First-principles data

[HSE06] KNpMoO6 (P-31c, trigonal): calculated least direct gap = 2.00 eV
[HSE06] Cs2TlCd2F7 (I4/mmm): calculated least direct gap = 6.10 eV, calculated band gap with spin-orbit coupling = 5.67 eV, calculated least direct gap with spin-orbit coupling = 5.87 eV
[HSE06] Cs2CrI2Cl2 (Cmce, orthorhombic): calculated least direct gap = 3.32 eV, calculated band gap with spin-orbit coupling = 3.31 eV
[r2SCAN] Li6Pu2O7 (P-1, triclinic): calculated least direct gap = 1.07 eV, calculated band gap with spin-orbit coupling = 0.97 eV
[r2SCAN+rVV10] C10H14Cu2N4O8 (P-1, triclinic): calculated least direct gap = 1.87 eV
[HSE06] KAsP2S6 (P2_1, monoclinic): calculated least direct gap = 3.17 eV, calculated band gap with spin-orbit coupling = 3.17 eV
[r2SCAN] SrIrTeO6 (P-31c, trigonal): calculated least direct gap = 0.53 eV
[HSE06] In2NpCl3F3 (Amm2, orthorhombic): calculated least direct gap = 1.16 eV
[HSE06] Fr2RbYbCl6 (Fm-3m): calculated least direct gap = 3.92 eV
[HSE06] CuNiF4 (Pc, monoclinic): calculated least direct gap = 4.54 eV
[r2SCAN+U] NaNp4O12 (P-1, triclinic): calculated least direct gap = 1.61 eV, calculated band gap with spin-orbit coupling = 1.07 eV
[r2SCAN] Cs2KSc3F12 (R-3m, rhombohedral): calculated least direct gap = 7.07 eV
[HSE06] Ag2HgI4 (P-42m, tetragonal): calculated least direct gap = 2.03 eV, calculated band gap with spin-orbit coupling = 1.74 eV, calculated least direct gap with spin-orbit coupling = 1.74 eV; vs experiment: Ag2HgI4 (I-4): band gap = 2.45 eV (nanostructure, diffuse reflectance)
[HSE06] Ca3Fe2Mo2O12 (P1): calculated least direct gap = 3.06 eV
[HSE06] Dy3Si2O6Cl5 (C2/m, monoclinic) (remark: 4f levels left out): calculated least direct gap = 6.27 eV
[HSE06] RaV(PO4)2 (C2/m, monoclinic): calculated least direct gap = 3.11 eV, calculated band gap with spin-orbit coupling = 3.03 eV